First-principles data

Formula & Space group & Functional & Result & lab value \\
\hline
KZnSb & P6$_{3}$/mmc & DFT (PBE) & mass per unit volume 3.87 g cm⁻³; crystal binding energy relative to isolated atoms 1.97 eV atom⁻¹ & - \\
RbGdZnSe$_{3}$ & Cmcm & r²SCAN+rVV10 & net magnetic moment μ 0.00 μ_B/atom & - \\
NiMnN$_{2}$ & R$\bar{3}$m & DFT (r2SCAN) & formation energy -0.17 eV atom⁻¹ & - \\
Li2Ba(O2)2 & I-42d & DFT (r2SCAN) & calculated band gap 4.15 eV & - \\
Cs2PtO2 & Immm & r²SCAN+rVV10 & net magnetic moment μ 0.00 μ_B/atom & - \\
NaMgSb & P4/nmm & DFT (PBE) & atomic volume 27.9 Å^3/atom & volume 27.57 Å³/atom (diffraction) \\
Ca$_{4}$LaMg$_{4}$In & P4/m & DFT (PBE) & net magnetic moment μ 0.00 μ_B/atom & - \\
HfZr3C3N & R3m & DFT (r2SCAN) & formation energy -1.30 eV atom⁻¹ & - \\
I$_{3}$Cl & P$\bar{1}$ & hybrid DFT (HSE06) & calculated direct gap E$_{g}$^dir 1.93 eV & - \\
TiCo$_{2}$Zn & Fm$\bar{3}$m & DFT (PBE) & shear modulus G 92.7 GPa; Young's modulus 238 GPa & - \\
OsRhAl$_{2}$ & I4/mmm & DFT (r2SCAN) & incompressibility 235 GPa & - \\
Na$_{2}$BeP$_{2}$ & P$\bar{4}$2$_{1}$m & hybrid DFT (HSE06) & calculated band gap 1.58 eV & - \\
MnSO$_{4}$ & Fdd2 & r²SCAN+U & calculated direct gap E$_{g}$^dir 4.96 eV & - \\
LaPtAu & C2/m & DFT (PBE) & mass per unit volume 12.66 g cm⁻³; ΔE vs. competing phases 8 meV per atom; crystal binding energy relative to isolated atoms 5.21 eV atom⁻¹; electronic DOS g(E$_{F}$) 0.56 per eV per atom & - \\
Ra$_{3}$(O$_{2}$)F$_{4}$ & C2/m & r²SCAN+rVV10 & mass per unit volume 7.24 g cm⁻³; ΔE vs. competing phases 16 meV per atom; crystal binding energy relative to isolated atoms 4.99 eV atom⁻¹ & - \\
LiNiRuF$_{6}$ & R3 & r²SCAN+rVV10 & atomic volume 11.1 Å^3/atom & - \\